We ran r²SCAN on Sm3CuSi2 (space group Pnma) (remark: 4f moments left out) and found that its largest atomic moment is 0.20 μB, its magnetisation is 0.14 T, its size of the spin polarisation at Fermi level is 28 % and its lead of parallel spins over the best other order is 7 meV per magnetic atom.

We ran r²SCAN on Mg4Zr3 (space group I4/mmm) (remark: the magnetic order is undecided) and found that its largest atomic moment is 0.55 μB, its magnetisation is 0.04 T, its size of the spin polarisation at Fermi level is 8 % and its lead of parallel spins over the best other order is 2 meV per magnetic atom.

We ran r²SCAN+U on MnSiO3 (manganese metasilicate) (space group C2/c) and found that its largest atomic moment is 4.24 μB, its magnetisation is 0.00 T and its lead of parallel spins over the best other order is -13 meV per magnetic atom.

When Ba3VO6 (space group Cmc21) is calculated with r²SCAN (remark: the magnetic order is undecided), the largest atomic moment is 0.51 μB, the magnetisation is 0.06 T and the lead of parallel spins over the best other order is 1 meV per magnetic atom.

When Magnéli phase V9O17 is calculated with r²SCAN+U (remark: the magnetic order is undecided), the largest atomic moment is 1.36 μB, the magnetisation is 0.49 T and the lead of parallel spins over the best other order is 3 meV per magnetic atom.

We ran r²SCAN+U on Mo4O11 (space group Pc) and found that its largest atomic moment is 1.27 μB, its magnetisation is 0.03 T and its lead of parallel spins over the best other order is -48 meV per magnetic atom.

When LuVO3 (space group Pnma) is calculated with r²SCAN+U, the largest atomic moment is 1.52 μB, the magnetisation is 0.43 T and the lead of parallel spins over the best other order is 5 meV per magnetic atom. As measured, it has an ordered moment of 1.2 μB (single crystal, for V, single-crystal neutron diffraction and spherical neutron polarimetry).

When Cs2TlFeF6 (space group Fm-3m) is calculated with r²SCAN+U, the largest atomic moment is 4.08 μB, the magnetisation is 0.00 T and the lead of parallel spins over the best other order is -4 meV per magnetic atom.